r2SCAN meta-GGA gives Co2 Pd1 Sn4 (C2/m) a cell parameter a of 12.56 Å, a cell parameter along the b axis of 4.116 Å, a lattice parameter c of 5.160 Å, a theoretical density of 8.952 g/cc, a mean NN distance of 2.620 Å and a β (conventional cell) of 103.6 °.
DFT (PBEsol) gives Co8 Fe3 Ir3 (Cmmm) (+1.5% uniaxial strain along [010]) a cell parameter a of 3.587 Å, a cell parameter along the b axis of 25.20 Å, a lattice parameter c of 3.554 Å, a theoretical density of 12.57 g/cc, a mean NN distance of 2.469 Å and a d_min(Ir–first shell) of 2.525 Å.
r2SCAN meta-GGA predicts that N1 Ti6 Y2 (P-3m1) has a cell parameter a of 6.398 Å, a lattice parameter c of 4.805 Å, a theoretical density of 4.670 g/cc, a mean NN distance of 2.297 Å, a d_min(Y–first shell) of 3.112 Å and a largest Y–ligand distance in the first coordination shell of 3.204 Å.
r2SCAN meta-GGA predicts that C2 Cr1 Mo2 N2 Nb1 (P-3m1) (+3% uniaxial strain along [11-20]) has a cell parameter a of 2.875 Å, a lattice parameter c of 22.29 Å, a theoretical density of 7.949 g/cc, a mean NN distance of 2.136 Å, a d_min(N–first shell) of 2.074 Å and a largest N–ligand distance in the first coordination shell of 2.230 Å.
When Fe1 Sb1 Se1 (P21/c) is measured, the density is 7.65 g/cm³ (arsenopyrite type, 298 K, X-ray density). r2SCAN meta-GGA gives Fe1 Sb1 Se1 (P21/c) a cell parameter a of 6.202 Å, a cell parameter along the b axis of 6.096 Å, a lattice parameter c of 6.210 Å, a theoretical density of 7.909 g/cc, a mean NN distance of 2.397 Å and a β (conventional cell) of 113.4 °.
r2SCAN meta-GGA predicts that Ca1 Ni1 O2 (P4/mmm) (at 8 GPa) has a cell parameter a of 3.712 Å, a lattice parameter c of 3.118 Å, a theoretical density of 5.055 g/cc, a mean NN distance of 1.998 Å, a d_min(Ca–first shell) of 2.424 Å and a largest Ca–ligand distance in the first coordination shell of 2.424 Å.
r2SCAN meta-GGA predicts that Au4 Bi4 Cu1 (I-42m) (at 4 GPa) has a cell parameter a of 5.940 Å, a lattice parameter c of 11.79 Å, a theoretical density of 13.47 g/cc, a mean NN distance of 2.638 Å, a d_min(Cu–first shell) of 2.554 Å and a largest Cu–ligand distance in the first coordination shell of 2.743 Å.
DFT (PBEsol) predicts that Fe1 Ni2 Se4 (C2/m) (spins parallel) has a cell parameter a of 11.55 Å, a cell parameter along the b axis of 3.567 Å, a lattice parameter c of 6.069 Å, a theoretical density of 7.432 g/cc and a mean NN distance of 2.366 Å.
HSE06 hybrid DFT predicts that Cd2 In2 O5 (R3m) has a cell parameter a of 3.543 Å, a lattice parameter c of 36.61 Å, a theoretical density of 6.689 g/cc and a mean NN distance of 2.160 Å.
r2SCAN+D3(BJ) predicts that S8 Ta5 (C2/m) has a cell parameter a of 25.41 Å, a cell parameter along the b axis of 3.253 Å, a lattice parameter c of 5.745 Å, a theoretical density of 8.305 g/cc, a mean NN distance of 2.448 Å and a β (conventional cell) of 102.1 °.
r2SCAN meta-GGA gives Ag5 As1 Sc1 (P4/mmm) (-1% biaxial strain in the (001) plane) a cell parameter a of 4.235 Å, a lattice parameter c of 7.482 Å, a theoretical density of 8.156 g/cc, a mean NN distance of 2.781 Å, a d_min(Sc–first shell) of 2.940 Å and a largest Sc–ligand distance in the first coordination shell of 2.995 Å.
DFT (PBEsol) gives Hg1 Pb1 S1 Se1 (Cm) a cell parameter a of 14.18 Å, a cell parameter along the b axis of 4.144 Å, a lattice parameter c of 7.007 Å, a theoretical density of 8.539 g/cc, a mean NN distance of 2.674 Å and a β (conventional cell) of 101.4 °.
HSE06 hybrid DFT gives Mg2 O4 Sn1 Zn1 (P2/m) (at 8 GPa) a cell parameter a of 5.370 Å, a cell parameter along the b axis of 3.030 Å, a lattice parameter c of 5.669 Å, a theoretical density of 5.714 g/cc, a mean NN distance of 2.111 Å and a d_min(Zn–first shell) of 2.134 Å.
Experiment gives SiO2 (P1) a density of 2.281 g/cm³ (α-tridymite, triclinic (pseudo-orthorhombic)). DFT (PBEsol) predicts that silica (P1) has a cell parameter a of 4.932 Å, a cell parameter along the b axis of 7.104 Å, a lattice parameter c of 7.110 Å, a theoretical density of 1.934 g/cc and a mean NN distance of 1.621 Å.
r2SCAN meta-GGA predicts that Sr6In2O (Fm-3m) (+1% uniaxial strain along [111]) has a cell parameter a of 10.70 Å, a theoretical density of 4.182 g/cc, a mean NN distance of 2.843 Å, a d_min(Sr–first shell) of 2.578 Å, a largest Sr–ligand distance in the first coordination shell of 2.578 Å and a mean transverse normal strain of -0.175 %.
DFT (PBEsol) predicts that Mn2 Ti1 (Fd-3m) (spins up-up-down-down) has a cell parameter a of 6.636 Å, a theoretical density of 7.171 g/cc and a mean NN distance of 2.481 Å.
r2SCAN meta-GGA gives Mo2WPt6Cu3 (Cmmm) (-2% biaxial strain in the (001) plane) a cell parameter a of 3.837 Å, a cell parameter along the b axis of 11.49 Å, a lattice parameter c of 7.654 Å, a theoretical density of 17.10 g/cc, a mean NN distance of 2.680 Å and a d_min(W–first shell) of 2.716 Å.
r2SCAN meta-GGA predicts that Al4 As3 Ga1 N2 (I-4m2) (at 12 GPa) has a cell parameter a of 3.596 Å, a lattice parameter c of 23.63 Å, a theoretical density of 4.677 g/cc, a mean NN distance of 2.095 Å, a d_min(As–first shell) of 2.303 Å and a largest As–ligand distance in the first coordination shell of 2.324 Å.
r2SCAN meta-GGA gives Au1 Ba2 N1 (Cmcm) a cell parameter a of 3.873 Å, a cell parameter along the b axis of 19.98 Å, a lattice parameter c of 5.667 Å, a theoretical density of 7.354 g/cc, a mean NN distance of 2.855 Å and a d_min(N–first shell) of 2.704 Å.
r2SCAN meta-GGA predicts that Ba1 Cu4 Se3 (Cmcm) has a cell parameter a of 4.106 Å, a cell parameter along the b axis of 15.09 Å, a lattice parameter c of 10.34 Å, a theoretical density of 6.514 g/cc and a mean NN distance of 2.523 Å.
r2SCAN meta-GGA gives Ba1 Co1 Sn3 (I4mm) a cell parameter a of 4.797 Å, a lattice parameter c of 11.00 Å, a theoretical density of 7.244 g/cc, a mean NN distance of 2.717 Å, a d_min(Ba–first shell) of 3.462 Å and a largest Ba–ligand distance in the first coordination shell of 3.839 Å.
Experiment gives Al1 O4 W1 (C2/m) a = 9.069, b = 5.705, c = 4.541 Å (X-ray diffraction, on the paper's own axes). Experiment gives unstrained Al1 O4 W1 (C2/m) a density of 7.69 g/cm³ (single crystal). HSE06 hybrid DFT predicts that Al1 O4 W1 (C2/m) (+1% biaxial strain in the (100) plane) has a cell parameter a of 9.017 Å, a cell parameter along the b axis of 5.771 Å, a lattice parameter c of 4.602 Å, a theoretical density of 7.628 g/cc, a mean NN distance of 1.902 Å and a d_min(W–first shell) of 1.905 Å.
r2SCAN meta-GGA gives ordered Hf3Al0.5Ga0.5N (Amm2) a cell parameter a of 8.754 Å, a cell parameter along the b axis of 3.316 Å, a lattice parameter c of 11.29 Å, a theoretical density of 12.12 g/cc, a mean NN distance of 2.351 Å and a d_min(Hf–first shell) of 2.233 Å.
HSE06 hybrid DFT predicts that As2 Ga2 In1 P1 (P3m1) (+3% biaxial strain in the (0001) plane) has a cell parameter a of 4.187 Å, a lattice parameter c of 19.74 Å, a theoretical density of 4.820 g/cc, a mean NN distance of 2.471 Å, a d_min(As–first shell) of 2.466 Å and a largest As–ligand distance in the first coordination shell of 2.637 Å.
HSE06 hybrid DFT gives germanium carbide (P3m1) (at 2 GPa) a cell parameter a of 3.212 Å, a lattice parameter c of 36.78 Å, a theoretical density of 5.988 g/cc, a mean NN distance of 1.967 Å, a d_min(Ge–first shell) of 1.967 Å and a largest Ge–ligand distance in the first coordination shell of 1.977 Å.
HSE06 hybrid DFT gives Ba2 Bi1 K1 O5 (Immm) (-1.5% biaxial strain in the (010) plane) a cell parameter a of 4.207 Å, a cell parameter along the b axis of 6.561 Å, a lattice parameter c of 11.96 Å, a theoretical density of 6.065 g/cc, a mean NN distance of 2.316 Å and a d_min(Bi–first shell) of 2.089 Å.
r2SCAN meta-GGA gives Al3 Se2 Te2 (C2/m) (-0.75% biaxial strain in the (100) plane) a cell parameter a of 12.79 Å, a cell parameter along the b axis of 3.826 Å, a lattice parameter c of 6.770 Å, a theoretical density of 5.006 g/cc, a mean NN distance of 2.607 Å and a d_min(Al–first shell) of 2.538 Å.
r2SCAN meta-GGA predicts that Lu1 Ni1 Pb1 (P63mc) (at 8 GPa) has a cell parameter a of 4.415 Å, a lattice parameter c of 6.742 Å, a theoretical density of 12.86 g/cc, a mean NN distance of 2.684 Å, a d_min(Pb–first shell) of 2.599 Å and a largest Pb–ligand distance in the first coordination shell of 3.115 Å.
r2SCAN+D3(BJ) gives Zr2VS4Se2 (P3m1) (at 2 GPa) a cell parameter a of 3.468 Å, a lattice parameter c of 18.42 Å, a theoretical density of 4.497 g/cc, a mean NN distance of 2.541 Å, a d_min(Zr–first shell) of 2.547 Å and a largest Zr–ligand distance in the first coordination shell of 2.553 Å.
Experimentally, Sr2MoO4 (I4/mmm) has a = 3.92, c = 12.84 Å (K2MgF4 type). r2SCAN meta-GGA gives K2NiF4-type Sr2MoO4 a cell parameter a of 3.898 Å, a lattice parameter c of 12.96 Å, a theoretical density of 5.652 g/cc, a mean NN distance of 2.135 Å, a d_min(Mo–first shell) of 1.949 Å and a largest Mo–ligand distance in the first coordination shell of 2.114 Å.
When C4H5N3O5 (P-1) is measured, a = 6.302, b = 6.923, c = 8.233 Å (single crystal, 170 K, single-crystal X-ray diffraction, on the paper's own axes). r2SCAN+D3(BJ) gives C4H5N3O5 (P-1) (-3.6% biaxial strain in the (001) plane) a cell parameter a of 5.950 Å, a cell parameter along the b axis of 6.594 Å, a lattice parameter c of 8.580 Å, a theoretical density of 1.865 g/cc, a mean NN distance of 1.138 Å and a d_min(N–first shell) of 1.033 Å.
HSE06 hybrid DFT predicts that Sr4SeTe3 (Cmmm) (+2.4% uniaxial strain along [100]) has a cell parameter a of 9.554 Å, a cell parameter along the b axis of 13.16 Å, a lattice parameter c of 4.610 Å, a theoretical density of 4.654 g/cc, a mean NN distance of 3.264 Å and a d_min(Te–first shell) of 3.291 Å.